When AlIn3P4 (I-42m) (-1.6% (100) biaxial strain) is calculated with HISS+SOC, the calculated band gap is 2.43 eV. As measured, AlIn3P4 (alloy, P63mc) has a band gap of 2.05 eV (nanostructure, 300 K, cathodoluminescence).
When In4P3As (P-43m) is calculated with DFT (PBEsol), the calculated smallest direct gap is 0.307 eV.
We ran HSE06 hybrid DFT on rock-salt AlP (Fm-3m) (remark: doubtful: it includes the strain energy of another functional's geometry) and found that its energy relative to the zinc blende structure is 363.6 meV/atom.
We ran rVV10 on MoN2F4 (P-1) (remark: without LO-TO splitting) and found that its highest zone-center phonon is 2321 cm⁻¹.